| compound | symmetry | system | method | remark | result | lab value |
|---|---|---|---|---|---|---|
| rhombohedral BAsO₃ | R3 | - | r2SCAN | - | volume per atom 32 Å³ per atom | - |
| monoclinic Zn₃Ta₂O₈ | C2/c | - | r2SCANh | - | calculated minimum direct band gap 5.38 eV; calculated band gap with SOC 5.26 eV; ρ_calc 7.87 g/cm^3; decomposition energy ΔEd (compound minus competing phases) 10 meV atom⁻¹ | band gap = 4.5 eV (powder, UV-Vis diffuse reflectance) |
| γ-LiBO₂ | - | - | HSE06 | - | enthalpy of formation -2.5 eV atom⁻¹ | LiBO2 (P21/c): formation enthalpy = -243.4 kcal/mol (298 K, solution calorimetry) |
| orthorhombic Ba₂ZnF₆ | Cmce | - | r2SCAN | - | ρ_calc 5.56 g/cm^3; decomposition energy ΔEd (compound minus competing phases) -1 meV atom⁻¹; E_coh 4.87 eV atom⁻¹ | - |
| rhombohedral NbN | R3̄m | - | PBE | - | ρ_calc 8.16 g/cm^3; decomposition energy ΔEd (compound minus competing phases) 125 meV atom⁻¹; E_coh 7.16 eV atom⁻¹; DOS at the Fermi level 0.46 per eV per atom | NbN (NaCl type, Fm-3m): cohesive energy = 7.405 eV per atom; NbN (phase not stated): density = 8.4 g/cm³ (298 K) |
| rhombohedral KSbTe₂ | R3̄m | - | r2SCAN | - | enthalpy of formation -0.6 eV atom⁻¹ | - |
| orthorhombic Cu₂FeO₃ | Cmc2₁ | - | r2SCAN | - | calculated band gap 0.0 eV | - |
| K2AgF4 | P21/c | - | constrained RPA (on r2SCAN's bands without spin) | - | interionic electron-transfer cost normalised to the hopping-induced spread of the orbitals 50.43; correlation strength U/W of the frontier d bands from constrained RPA 39.90; cRPA Hubbard U for the frontier d bands 5.1 eV | - |
| Mg2FeOsO6 | R3 | - | r2SCAN+U | - | volume per atom 10 Å³ per atom | - |
| ScSbO4 | Cmmm | - | r2SCAN | - | ρ_calc 5.38 g/cm^3; E_coh 5.54 eV atom⁻¹ | - |
| PbF2 | P4/nmm | - | r2SCAN+rVV10 | - | calculated band gap 4.4 eV | PbF2 (CaF2 type, Fm-3m): band gap = 5.0 eV (approximate) |
| tetragonal NaLiMg₂N₂ | P4/nmm | - | r2SCAN | - | calculated band gap 2.1 eV | - |
| alpha-NbPd₃ | - | - | r2SCAN | - | enthalpy of formation -0.4 eV atom⁻¹ | - |
| monoclinic LaFeAs₂ | P2₁/m | - | r2SCAN | the magnetic order is undecided | total magnetic moment per atom 0.8 μB per atom | - |
| trigonal LiCdVF₆ | P3̄1c | - | r2SCAN+rVV10 | the magnetic order is undecided | total magnetic moment per atom 0.2 μB per atom | - |
| monoclinic LiSc₅S₈ | C2/m | - | r2SCAN | - | weight loss as sulfur in the first decomposition step 4.6 % | - |
| CsICl4 | I4/mcm | - | r2SCAN+rVV10 | - | total magnetic moment per atom 0.0 μB per atom | - |
| hexagonal Th₃NbSn₅ | P6₃/mcm | - | r2SCAN | - | total magnetic moment per atom 0.0 μB per atom | - |
| tetragonal YPd₂Be₂ | I4/mmm | - | r2SCAN | - | incompressibility 117 GPa | - |
| monoclinic BiMnO₃ | C2/c | double counting: following, kelvin: 600 | PBEsol+DMFT at 600 K | - | proportion of states on the magnetic ions at that gap's poorer edge 67 % | - |
| rhombohedral RbCoGe₂O₆ | R3 | - | r2SCAN+rVV10 | - | volume per atom 14 Å³ per atom | - |
| orthorhombic Na₂ZrSnS₄ | Cmmm | - | r2SCAN | - | volume per atom 21 Å³ per atom | - |
| triclinic Rb₈As₂Te₉ | P1̄ | - | HSE06 | - | calculated band gap 1.0 eV | - |
| triclinic Cs₃Sb₂Te₃ | P1̄ | spin-unpolarized | r2SCAN+rVV10 | - | volume per atom 46 Å³ per atom | - |